{"compound": "CrGeN2", "space_group": "P6_3/mmc, No. 194", "method": "HSE06 hybrid DFT", "lowest optical phonon at the zone centre (negative if imaginary) [cm⁻¹]": -525.0}
{"compound": "BaFeRhP2", "space_group": "I-4m2, No. 119", "method": "PET-OMat-S (machine-learned potential)", "lowest optical phonon at the zone centre (negative if imaginary) [cm⁻¹]": 82.17}
{"compound": "orthorhombic BaSi2", "system": "uniaxial [010] strain of -3%", "method": "r2SCAN meta-GGA", "lowest optical phonon at the zone centre (negative if imaginary) [cm⁻¹]": 54.25}
{"compound": "MgCdZn4Se2Te4", "space_group": "C222", "method": "r2SCAN meta-GGA", "lowest optical phonon at the zone centre (negative if imaginary) [cm⁻¹]": 43.14, "mean electronic relative permittivity": 6.881, "long-wavelength refractive index (mean over directions)": 2.623}
{"compound": "Sc2RhAu", "space_group": "P4/mmm, No. 123", "method": "MACE-MPA-0 (machine-learned potential)", "lowest optical phonon at the zone centre (negative if imaginary) [cm⁻¹]": 75.10}
{"compound": "1T-NbTe2", "system": "uniaxial [11-20] strain of +0.75%", "method": "HSE06+D3(BJ)", "lowest optical phonon at the zone centre (negative if imaginary) [cm⁻¹]": 122.3}
{"compound": "anticotunnite Li2O", "system": "uniaxial [010] strain of +0.5%", "method": "r2SCAN+D4", "lowest optical phonon at the zone centre (negative if imaginary) [cm⁻¹]": 160.3, "mean electronic relative permittivity": 2.865, "long-wavelength refractive index (mean over directions)": 1.693, "measured": "unstrained Li2O (Fm-3m): electronic permittivity 2.68 (infrared reflectivity), refractive index 1.644 (at 589 nm, handbook value)"}
{"compound": "Z phase (NbCrN)", "method": "HISS", "lowest optical phonon at the zone centre (negative if imaginary) [cm⁻¹]": 152.5}
{"compound": "Fe6Co4NiPt", "space_group": "C2/m", "method": "r2SCAN meta-GGA", "remark": "doubtful: it relaxed to a cell whose proportions differ from the given one's by over 8%", "lowest optical phonon at the zone centre (negative if imaginary) [cm⁻¹]": -125.8}
{"compound": "GaTeS", "space_group": "Cmcm, No. 63", "system": "4.5 GPa", "method": "MACE-MPA-0 (machine-learned potential)", "lowest optical phonon at the zone centre (negative if imaginary) [cm⁻¹]": -126.8}
{"compound": "HgInPTe", "space_group": "R3m, No. 160", "system": "biaxially strained by +1.5% in the (10-10) plane", "method": "DFT (PBEsol)", "lowest optical phonon at the zone centre (negative if imaginary) [cm⁻¹]": 30.57}
{"compound": "VPt3", "space_group": "Pm-3m", "system": "+1% uniaxial strain along [111]", "method": "r2SCAN meta-GGA", "lowest optical phonon at the zone centre (negative if imaginary) [cm⁻¹]": 110.5}
{"compound": "YBaCuFeO5", "space_group": "P4mm, No. 99", "system": "uniaxial [001] strain of +2%", "method": "PET-OMat-S (machine-learned potential)", "remark": "not the ground state", "lowest optical phonon at the zone centre (negative if imaginary) [cm⁻¹]": 82.08}
{"compound": "Al2ScZn", "space_group": "F-43m, No. 216", "method": "DFT (PBEsol)", "lowest optical phonon at the zone centre (negative if imaginary) [cm⁻¹]": 155.7}
{"compound": "Ra2YAsO6", "space_group": "Fm-3m, No. 225", "method": "DFT (PBEsol)", "lowest optical phonon at the zone centre (negative if imaginary) [cm⁻¹]": 100.1, "mean electronic relative permittivity": 4.636, "long-wavelength refractive index (mean over directions)": 2.153, "birefringence (extraordinary less ordinary index)": 0.000}
{"compound": "spinel MgV2O4", "system": "biaxially strained by +1% in the (001) plane", "method": "DFT (PBEsol)", "remark": "not the ground state", "lowest optical phonon at the zone centre (negative if imaginary) [cm⁻¹]": -80.58}
{"compound": "CsKZrF6", "space_group": "P312, No. 149", "system": "biaxially strained by -3% in the (10-10) plane", "method": "DFT (PBEsol)", "lowest optical phonon at the zone centre (negative if imaginary) [cm⁻¹]": 18.73, "mean electronic relative permittivity": 1.980, "long-wavelength refractive index (mean over directions)": 1.407}
{"compound": "Mg3BeN2O", "space_group": "P4/mmm, No. 123", "method": "r2SCAN meta-GGA", "lowest optical phonon at the zone centre (negative if imaginary) [cm⁻¹]": 187.3, "mean lattice thermal conductivity at 300 K [W/(m K)]": 19.19, "lattice thermal conductivity across the c axis at 300 K [W/(m K)]": 22.57, "lattice thermal conductivity along the c axis at 300 K [W/(m K)]": 12.44, "mean lattice thermal conductivity at 300 K with a single isotope of each element [W/(m K)]": 20.05}
{"compound": "Zn3TeS2", "space_group": "I2_12_12_1, No. 24", "method": "PET-OMat-S (machine-learned potential)", "lowest optical phonon at the zone centre (negative if imaginary) [cm⁻¹]": 49.77}
{"compound": "HgPb3Se3Te", "space_group": "R3m, No. 160", "system": "2 GPa", "method": "PET-OMAD-S (machine-learned potential)", "lowest optical phonon at the zone centre (negative if imaginary) [cm⁻¹]": 22.53}
{"compound": "KBr2", "space_group": "R-3m, No. 166", "method": "r2SCAN+D3(BJ)-ATM", "lowest optical phonon at the zone centre (negative if imaginary) [cm⁻¹]": 28.64, "mean electronic relative permittivity": 3.316, "long-wavelength refractive index (mean over directions)": 1.821, "birefringence (extraordinary less ordinary index)": 0.974}
{"compound": "Nb4Rh4Sn3Sb", "space_group": "P-43m, No. 215", "system": "biaxially strained by -0.5% in the (111) plane", "method": "r2SCAN meta-GGA", "lowest optical phonon at the zone centre (negative if imaginary) [cm⁻¹]": 73.63}
{"compound": "In2NP", "space_group": "P3m1", "system": "+1.5% biaxial strain in the (0001) plane, other dimensions held", "method": "SevenNet-0+D3(BJ) (machine-learned potential)", "lowest optical phonon at the zone centre (negative if imaginary) [cm⁻¹]": 28.19}
{"compound": "Sr2SnO4", "space_group": "Cmce, No. 64", "system": "biaxially strained by -2% in the (100) plane", "method": "HSE06 hybrid DFT", "lowest optical phonon at the zone centre (negative if imaginary) [cm⁻¹]": -33.51}
{"compound": "gray Se", "system": "biaxially strained by -0.75% in the (10-10) plane", "method": "vdW-DF2", "lowest optical phonon at the zone centre (negative if imaginary) [cm⁻¹]": 93.71}
{"compound": "InGaAl3P5", "space_group": "Imm2, No. 44", "system": "biaxially strained by -1% in the (001) plane", "method": "r2SCAN meta-GGA", "lowest optical phonon at the zone centre (negative if imaginary) [cm⁻¹]": 67.39, "mean electronic relative permittivity": 8.109, "long-wavelength refractive index (mean over directions)": 2.848}
{"compound": "Y3LuB4", "space_group": "Cm, No. 8", "system": "+1.6% equibiaxial strain in (001), other strain components zero", "method": "MACE-MPA-0 (machine-learned potential)", "lowest optical phonon at the zone centre (negative if imaginary) [cm⁻¹]": 78.82}
{"compound": "TiPdZnIn", "space_group": "F-43m", "method": "DFT (PBEsol)", "lowest optical phonon at the zone centre (negative if imaginary) [cm⁻¹]": 116.4}
{"compound": "In4S2Te3Se", "space_group": "P1, No. 1", "system": "+2% equibiaxial strain in (010), other strain components zero", "method": "DFT (PBEsol)", "lowest optical phonon at the zone centre (negative if imaginary) [cm⁻¹]": 31.74}
{"compound": "In3Ga2Al2As7", "space_group": "R3m", "system": "on the lattice of In3Ga2Al2Sb7", "method": "r2SCAN meta-GGA", "lowest optical phonon at the zone centre (negative if imaginary) [cm⁻¹]": 29.26}
{"compound": "B2PAs", "space_group": "I-42d, No. 122", "system": "uniaxial [110] strain of -3%", "method": "r2SCAN meta-GGA", "lowest optical phonon at the zone centre (negative if imaginary) [cm⁻¹]": 224.0}
{"compound": "TiMoCAs", "space_group": "P6_3mc, No. 186", "method": "HSE06 hybrid DFT", "lowest optical phonon at the zone centre (negative if imaginary) [cm⁻¹]": 113.4}